DFT results

We ran sX-LDA on Ge1 I4 Si3 Te4 (P1) (-2.25% (010) biaxial strain, out-of-plane dimension fixed) and found that its theoretical min. direct gap is 0.960 eV. When Al1 Ga3 O10 Sr4 (Fmm2) is calculated with DD-RSH-CAM, the theoretical min. direct gap is 5.486 eV. We ran HSE06 hybrid DFT on Al1 As1 In1 P1 (Pmm2) (-3.6% (010) biaxial strain, out-of-plane dimension fixed) and found that its theoretical min. direct gap is 1.870 eV. When Cl5 Fr2 Nb1 Se1 (I4mm) (+3% strain applied along the [001] axis) is calculated with r²SCANh, the theoretical min. direct gap is 2.704 eV. When Hg4 Mg1 Se2 Te3 (I-4m2) is calculated with HSE06 hybrid DFT, the theoretical min. direct gap is 0.232 eV. When Ge2 Hf1 O8 Sn1 (Cmmm) is calculated with AM05, the theoretical min. direct gap is 1.665 eV. When Li1 Pb1 Rh1 Ti1 (F-43m) is calculated with r2SCAN meta-GGA, the theoretical min. direct gap is 1.532 eV. When γ-Si3N4 (Fd-3m) (+1% biaxial strain in the (111) plane) is calculated with sX-LDA, the theoretical min. direct gap is 4.331 eV, the strain energy is 4.383 meV/atom and the mean in-plane stress (negative in compression) is 9.157 GPa. Experiment gives unstrained Si3N4 (c (cubic), Fd-3m) a band gap of 4.8 eV. When TiSiO4 (titanium orthosilicate) (Cmmm) (at the lattice parameters of SnSiO4) is calculated with MS2, the theoretical min. direct gap is 1.387 eV. When M'-yttrium tantalate is calculated with DD-RSH-CAM+SOC, the theoretical min. direct gap is 7.490 eV. Experiment gives YTaO4 (C2/c) a band gap of 5.0 eV (transmittance). When ZrS2 (zirconium(IV) sulfide) (R-3m) (+1% isotropic strain within the (0001) plane) is calculated with evGW@r²SCAN, the theoretical min. direct gap is 2.748 eV. When La1 O8 V2 Y1 (I-4) (-3% (100) biaxial strain, out-of-plane dimension fixed) is calculated with AM05, the theoretical min. direct gap is 2.905 eV. When SnCdTe2 (P3m1) (+3% biaxial strain in the (0001) plane, other dimensions held) is calculated with HSE06 hybrid DFT, the theoretical min. direct gap is 0.515 eV. When ordered Sn0.1Si0.3Ge0.6 (Cm) (P = 8 GPa) is calculated with HSE06 hybrid DFT, the theoretical min. direct gap is 1.005 eV. When CdAlSbSe (R3m) is calculated with DFT (PBEsol), the theoretical min. direct gap is 0.395 eV. We ran HSE06 hybrid DFT on Li2 Nb5 O16 Ta1 (P1) and found that its theoretical min. direct gap is 4.523 eV. When B2 N1 P1 (R3m) (+3% isotropic strain within the (10-10) plane) is calculated with PBE0, the theoretical min. direct gap is 2.496 eV. We ran HSE06 hybrid DFT on CdInPS (R3m) and found that its theoretical min. direct gap is 1.569 eV. When La2 Mn2 O3 Te2 (Immm) is calculated with WC, the theoretical min. direct gap is 0.481 eV. When Al1 Fe4 Ge2 V1 (R-3m) is calculated with DD-r²SCANH+SOC, the theoretical min. direct gap is 0.656 eV. We ran r2SCAN meta-GGA on Cl1 Hg1 In1 (F-43m) and found that its theoretical min. direct gap is 2.000 eV. We ran r²SCANh on Be4 Cd1 Hg1 S6 (P3m1) and found that its theoretical min. direct gap is 1.478 eV. When I1 O6 Sr1 Tl1 (P312) is calculated with r2SCAN meta-GGA, the theoretical min. direct gap is 2.272 eV. When Al3 As3 Ga1 P1 (Cm) (-1.5% (010) biaxial strain, out-of-plane dimension fixed) is calculated with HSE06 hybrid DFT, the theoretical min. direct gap is 2.438 eV.